MgCdZn2Se2S2 (C2) (-0.75% biaxial strain in the (001) plane) was studied in LDA, where its V/N equals 22.6 Å^3/atom.
Within HISS+SOC, rhombohedral Cd2Zn2S3Te (R3m) is found to have a V/N of 24.3 Å^3/atom.
tetragonal LiLa2AuO2Te2 (P-4m2) was studied in SevenNet-0 (machine-learned potential), where its V/N equals 22.3 Å^3/atom.
monoclinic Mg3Pd6Ag2Au (C2/m) (-0.8% biaxial strain in the (001) plane) was studied in EAM (force field) (remark: doubtful: it relaxed to a cell whose proportions differ from the given one's by over 8%), where its V/N equals 16.5 Å^3/atom.
Within r2SCAN, tetragonal CaMg2Ag2 (I4/mmm) (-1% biaxial strain in the (100) plane) is found to have a V/N of 23.1 Å^3/atom.
tetragonal TiTa2N (P4/nmm) was studied in SCAN+rVV10, where its V/N equals 13.8 Å^3/atom.
Au2CdSnSe4 (I-42m) was studied in r2SCAN, where its V/N equals 27.6 Å^3/atom.
Within HSE06, monoclinic RhAgTe4 (P2/m) is found to have a V/N of 26.8 Å^3/atom.
Within PBEsol, rhombohedral MoWO3 (R3c) is found to have a V/N of 10.4 Å^3/atom.
tetragonal Zr2GaSb3 (P-4m2) was studied in PET-OMAD-S (machine-learned potential), where its V/N equals 21.9 Å^3/atom.
Within PET-OMAD-S (machine-learned potential), orthorhombic Ga4PAs2N (Amm2) is found to have a V/N of 18.9 Å^3/atom.
chalcopyrite CuAlTe2 was studied in r²SCAN0, where its V/N equals 27.2 Å^3/atom.
trigonal RhIr (P-3m1) was studied in MACE-MPA-0 (machine-learned potential), where its V/N equals 14.3 Å^3/atom.
hexagonal InCu (P6_3/mmc) was studied in PBEsol, where its V/N equals 18.3 Å^3/atom.
InGa3TiSb5 (R3m) was studied in PBEsol, where its V/N equals 30.1 Å^3/atom.
Within optB88-vdW, cubic PdGe (P2_13) is found to have a V/N of 16.9 Å^3/atom. When PdGe (Pnma) is measured, the volume is 15.75 Å³/atom (diffraction).
Within PBEsol, rhombohedral AuAg (R-3m) is found to have a V/N of 16.8 Å^3/atom.
Within MS0, trigonal BaHfAs2O8 (P-3) is found to have a V/N of 15.8 Å^3/atom.
Within PBEsol+D3(BJ), rhombohedral CsLi2P (R-3m) is found to have a V/N of 23.4 Å^3/atom.
Within PET-OMat-S (machine-learned potential), hexagonal CsMgI3 (P6_3/mmc) is found to have a V/N of 43.6 Å^3/atom.
Within BLYP, monoclinic RuGe2 (C2/m) (+1% uniaxial strain along [100]) is found to have a V/N of 17.2 Å^3/atom.
Within PET-OMat-S (machine-learned potential), orthorhombic CoBiTe (Pmn2_1) is found to have a V/N of 22.6 Å^3/atom.
SnSi4C2Ge3 (Imm2) was studied in HISS, where its V/N equals 17.0 Å^3/atom.
monoclinic Ga4Al3N5As2 (Cm) was studied in PET-MAD-S 1.6 (machine-learned potential), where its V/N equals 13.6 Å^3/atom.